Calculated properties

O substituting for F in PbFCl [Pmmn] (under -2% of biaxial strain in the (100) plane, 1 in 8) was studied in DFT (PBE) (remark: doubtful: it includes the strain energy of another functional's geometry), where its ΔE_sub equals 3.6 eV.
C_N (site 1 of 4) in InSc2YN4 [Pmm2, #25] (25% C-doped, at a (001) biaxial strain of +2% (ordered structure's axes)) was studied in DFT (PBEsol), where its lattice constant a equals 3.331 angstrom, its b-axis lattice constant equals 4.715 angstrom, its c equals 6.574 angstrom, its average of the 6 shortest interatomic distances from the doping site equals 2.366 angstrom and its ΔV/V (per-atom volumes) equals 1.744 %.
3R-MoTe2 was studied in rVV10, where its average volume per atom equals 27 Å³ per atom. Experimentally, MoTe2 (P63/mmc) has a volume of 24.96 Å³/atom (diffraction).
The (11-20) surface of CaSiGe [R3m] (5.8 Å film) was studied in r2SCAN meta-GGA, where its surface energy equals 1.0 J/m^2.